First-principles data

AgO₄PdRh (space group Imma, No. 74) was studied in r2SCAN shifted to the HSE06 gap, where its refractive index at long wavelengths equals 3.38, its electronic permittivity equals 11.4, its refractive index at 589 nm equals 4.13, its birefringence at long wavelengths equals 0.157, its birefringence at 589 nm equals 1.173 and its onset of direct absorption at 1 per μm equals 1.26 eV.
Within r2SCAN+rVV10 shifted to the HSE06 gap, C10H6Cd2Cl4CuN4O4 (space group C2/c) is found to have a refractive index at long wavelengths of 1.72, an electronic permittivity of 2.97, a refractive index at 589 nm of 1.76, a birefringence at long wavelengths of 0.207, a birefringence at 589 nm of 0.225 and a Abbe number of 28.
Within r2SCAN shifted to the HSE06 gap, platinum dinitride (PtN₂) (space group Pa3̄, No. 205) is found to have a refractive index at long wavelengths of 3.87, an electronic permittivity of 15.0, a refractive index at 589 nm of 4.52, an onset of direct absorption at 1 per μm of 2.73 eV, a calculated onset above band gap of 0.28 eV and an onset of direct absorption at 10 per μm of 2.73 eV.
Within r2SCAN+rVV10 shifted to the HSE06 gap, CHCuN₇ (space group P2₁2₁2₁, No. 19) is found to have a refractive index at long wavelengths of 1.88, an electronic permittivity of 3.54, a refractive index at 589 nm of 1.96, a birefringence at long wavelengths of 0.422, a birefringence at 589 nm of 0.497 and a Abbe number of 12.
C₁₁H₁₂ClO₄P (space group P1̄, No. 2) was studied in r2SCAN+rVV10 shifted to the HSE06 gap, where its refractive index at long wavelengths equals 1.75, its electronic permittivity equals 3.05, its refractive index at 589 nm equals 1.80, its birefringence at long wavelengths equals 0.347, its birefringence at 589 nm equals 0.414 and its Abbe number equals 19.
Within r2SCAN+U shifted to the HSE06 gap, O₆TlUW (space group Imma, No. 74) is found to have a refractive index at long wavelengths of 2.15, an electronic permittivity of 4.62, a refractive index at 589 nm of 2.23, a birefringence at long wavelengths of 0.025, a birefringence at 589 nm of 0.023 and an onset of direct absorption at 1 per μm of 4.00 eV.
KAl(BH4)4 (space group Fddd) was studied in r2SCAN shifted to the HSE06 gap, where its refractive index at long wavelengths equals 1.55, its electronic permittivity equals 2.41, its refractive index at 589 nm equals 1.57, its birefringence at long wavelengths equals 0.038, its birefringence at 589 nm equals 0.041 and its Abbe number equals 51.
Experimentally, SrSiO3 (C2/c) has a refractive index of 1.637 (at 589 nm, greatest principal value, immersion method). Within r2SCAN shifted to the HSE06 gap, alpha-strontium metasilicate (space group C2/c, No. 15) is found to have a refractive index at long wavelengths of 1.61, an electronic permittivity of 2.59, a refractive index at 589 nm of 1.62, a birefringence at long wavelengths of 0.027, a birefringence at 589 nm of 0.028 and a Abbe number of 70.
C14H19IN2 (space group P-1) was studied in r2SCAN+rVV10 shifted to the HSE06 gap, where its refractive index at long wavelengths equals 1.75, its electronic permittivity equals 3.06, its refractive index at 589 nm equals 1.79, its birefringence at long wavelengths equals 0.137, its birefringence at 589 nm equals 0.151 and its Abbe number equals 28.
C₄Mn₃O₁₂Sr (space group R32, No. 155) was studied in r2SCAN+U shifted to the HSE06 gap, where its refractive index at long wavelengths equals 1.70, its electronic permittivity equals 2.90, its refractive index at 589 nm equals 1.72, its birefringence at long wavelengths equals 0.182, its birefringence at 589 nm equals 0.194 and its Abbe number equals 50.
Within r2SCAN shifted to the HSE06 gap, Ba₂F₄O₃W (space group Cc, No. 9) is found to have a refractive index at long wavelengths of 1.77, an electronic permittivity of 3.12, a refractive index at 589 nm of 1.79, a birefringence at long wavelengths of 0.055, a birefringence at 589 nm of 0.061 and a Abbe number of 40.
AuBr₂K₅O₂ (space group Pbam, No. 55) was studied in r2SCAN+rVV10 shifted to the HSE06 gap, where its refractive index at long wavelengths equals 1.74, its electronic permittivity equals 3.03, its refractive index at 589 nm equals 1.78, its birefringence at long wavelengths equals 0.050, its birefringence at 589 nm equals 0.058 and its Abbe number equals 28.